Crystal, Symmetry, System, Functional, Remark, Result, expt.
Li2AgSn, "F-43m, No. 216", "Pd-for-Ag substitution (PdAg), 1 in 8", SevenNet-l3i5 (machine-learned potential), -, substitutional energy -0.91 eV, -
H12CrN4Cl2I, "C2/m, No. 12", "neutral Cl vacancy defect (VCl), 40-atom cell", PBEsol, -, mean radial displacement of the defect's first coordination shell (positive outward) 0.032 Å; maximum change in position of a host atom 0.385 Å, -
CrVO4-type PVO4, Cmcm, -, SevenNet-0 (machine-learned potential), not the ground state, cell volume per atom 11.3 Å^3/atom, volume 10.65 Å³/atom (diffraction)
corundum-type In2O3 (0001), -, 4.9 Å film, r²SCAN, -, electron affinity 4.06 eV, In2O3 (Ia-3): electron affinity 4.3 eV